Computed values

InMn (#191) was studied in SevenNet-0 (machine-learned potential), where its lowest zone-centre optic mode frequency (negative when imaginary) equals 43.54 cm⁻¹.
ordered Sc0.25In0.375Ga0.375N (#156) was studied in PET-OMAD-S (machine-learned potential), where its lowest zone-centre optic mode frequency (negative when imaginary) equals 40.74 cm⁻¹, its direction-averaged lattice contribution to the thermal conductivity at 300 K equals 38.36 W/mK, its lattice contribution to the thermal conductivity normal to the c axis at 300 K equals 49.32 W/mK, its c-axis lattice thermal conductivity at 300 K equals 16.44 W/mK and its mean phonon thermal conductivity κ_ph at 300 K, excluding phonon-isotope scattering equals 39.52 W/mK.
ordered AlP0.75As0.25 (#160) (at 4 GPa) was studied in PBEsol, where its lowest zone-centre optic mode frequency (negative when imaginary) equals 62.83 cm⁻¹, its direction-averaged lattice contribution to the thermal conductivity at 300 K equals 40.05 W/mK, its lattice contribution to the thermal conductivity normal to the c axis at 300 K equals 46.89 W/mK and its mean phonon thermal conductivity κ_ph at 300 K, excluding phonon-isotope scattering equals 40.05 W/mK.
Experiment gives BiKMg (P4/nmm) a thermal conductivity of 0.929 W/(m K) (single crystal, along c, 300 K, steady-state heater and sink) and a thermal conductivity of 3.4 W/(m K) (single crystal, in the basal plane, 300 K, steady-state heater and sink). Within r2SCAN, BiKMg (#129) is found to have a lowest zone-centre optic mode frequency (negative when imaginary) of 57.90 cm⁻¹, a direction-averaged lattice contribution to the thermal conductivity at 300 K of 2.858 W/mK, a lattice contribution to the thermal conductivity normal to the c axis at 300 K of 3.776 W/mK, a c-axis lattice thermal conductivity at 300 K of 1.021 W/mK and a mean phonon thermal conductivity κ_ph at 300 K, excluding phonon-isotope scattering of 2.895 W/mK.
GeMn3 (#225) was studied in PBEsol (remark: doubtful), where its lowest zone-centre optic mode frequency (negative when imaginary) equals 208.1 cm⁻¹.
SrCaAuAs (F-43m) was studied in HSE06, where its lowest zone-centre optic mode frequency (negative when imaginary) equals 65.27 cm⁻¹.
Within r2SCAN, MgFe2SiP (I4mm) (on the lattice of CdFe2SiP) is found to have a lowest zone-centre optic mode frequency (negative when imaginary) of 172.1 cm⁻¹.
BI3 (P63/m) (at 8 GPa) was studied in rVV10, where its lowest zone-centre optic mode frequency (negative when imaginary) equals 54.58 cm⁻¹.
Al3MoRu4 (#123) was studied in SevenNet-0 (machine-learned potential), where its lowest zone-centre optic mode frequency (negative when imaginary) equals 48.76 cm⁻¹.
Within PBEsol, CuOSeY (#129) (at 10 GPa) is found to have a lowest zone-centre optic mode frequency (negative when imaginary) of 90.20 cm⁻¹, an orientationally averaged electronic relative permittivity ε_r,∞ of 8.290, a n_∞ (orientational average) of 2.879 and a birefringence (n_e − n_o) of -0.207.
GaNiRuSc (#216) was studied in r2SCAN, where its lowest zone-centre optic mode frequency (negative when imaginary) equals 188.9 cm⁻¹.
Within PBEsol, ordered Mg0.4Hg0.6S0.8Se0.2 (#160) is found to have a lowest zone-centre optic mode frequency (negative when imaginary) of 17.90 cm⁻¹.
Pt3S8 (#148) was studied in PBEsol, where its lowest zone-centre optic mode frequency (negative when imaginary) equals 69.85 cm⁻¹.
Cs2F4Zn (#139) (on the lattice of Fr2ZnF4) was studied in PBEsol, where its lowest zone-centre optic mode frequency (negative when imaginary) equals 56.75 cm⁻¹, its orientationally averaged electronic relative permittivity ε_r,∞ equals 2.508, its n_∞ (orientational average) equals 1.584 and its birefringence (n_e − n_o) equals -0.022.
N2Ta3V (#156) was studied in PET-OMat-S (machine-learned potential), where its lowest zone-centre optic mode frequency (negative when imaginary) equals 47.80 cm⁻¹.
Within PBEsol, ordered AuNiAs0.5P0.5 (#99) is found to have a lowest zone-centre optic mode frequency (negative when imaginary) of 41.60 cm⁻¹.
Within r2SCAN, La3LuO6 (#156) (+2.4% uniaxial strain along [0001]) is found to have a lowest zone-centre optic mode frequency (negative when imaginary) of 53.68 cm⁻¹, an orientationally averaged electronic relative permittivity ε_r,∞ of 4.386, a n_∞ (orientational average) of 2.094 and a birefringence (n_e − n_o) of -0.045.
Within PBEsol, ordered Cd0.6Hg0.4S (#119) is found to have a lowest zone-centre optic mode frequency (negative when imaginary) of 25.83 cm⁻¹, a direction-averaged lattice contribution to the thermal conductivity at 300 K of 2.083 W/mK, a lattice contribution to the thermal conductivity normal to the c axis at 300 K of 2.411 W/mK and a mean phonon thermal conductivity κ_ph at 300 K, excluding phonon-isotope scattering of 2.111 W/mK.
BiI6In2Li (#146) was studied in PBEsol, where its lowest zone-centre optic mode frequency (negative when imaginary) equals 18.18 cm⁻¹, its orientationally averaged electronic relative permittivity ε_r,∞ equals 5.909 and its n_∞ (orientational average) equals 2.431.
ordered MgS0.5Se0.5 (#166) (-0.5% biaxial strain in the (0001) plane) was studied in r2SCAN, where its lowest zone-centre optic mode frequency (negative when imaginary) equals 139.9 cm⁻¹, its direction-averaged lattice contribution to the thermal conductivity at 300 K equals 6.089 W/mK, its lattice contribution to the thermal conductivity normal to the c axis at 300 K equals 6.140 W/mK, its c-axis lattice thermal conductivity at 300 K equals 5.987 W/mK and its mean phonon thermal conductivity κ_ph at 300 K, excluding phonon-isotope scattering equals 6.279 W/mK.
Within PET-OMat-S (machine-learned potential), Ti2HfSn (Cmcm) is found to have a lowest zone-centre optic mode frequency (negative when imaginary) of 82.69 cm⁻¹.
ClF5Sn2 (#107) was studied in r2SCAN, where its lowest zone-centre optic mode frequency (negative when imaginary) equals -43.26 cm⁻¹, its orientationally averaged electronic relative permittivity ε_r,∞ equals 2.622, its n_∞ (orientational average) equals 1.619 and its birefringence (n_e − n_o) equals 0.139.
Within HSE06, CuGeTiZn (#47) is found to have a lowest zone-centre optic mode frequency (negative when imaginary) of 124.2 cm⁻¹.
ordered MgS0.2Se0.8 (#139) (+0.75% biaxial strain in the (001) plane) was studied in PBEsol, where its lowest zone-centre optic mode frequency (negative when imaginary) equals 63.89 cm⁻¹, its orientationally averaged electronic relative permittivity ε_r,∞ equals 6.405, its n_∞ (orientational average) equals 2.531 and its birefringence (n_e − n_o) equals -0.016.